* orthorhombic TiWO4(100) surface (space group No. 44), 8.0 Å thick film: revPBE theoretical band-gap energy 0.2 eV
* Bi4SSe5 (space group Pm): r2SCAN+D3(BJ) theoretical band-gap energy 0.6 eV
* sphalerite (ZnS): r2SCAN theoretical band-gap energy 2.7 eV [measured: band gap = 3.68 eV (cubic, 298 K)]
* monoclinic LiBO2(010) surface, 4.4 Å thick film: HSE06@PBE (remark: doubtful: the cell's symmetry or starting geometry may have kept it from a lower structure) theoretical band-gap energy 7.1 eV [measured: bulk LiBO2 (P21/c): optical gap = 7.56 eV (vacuum-UV transmission cutoff)]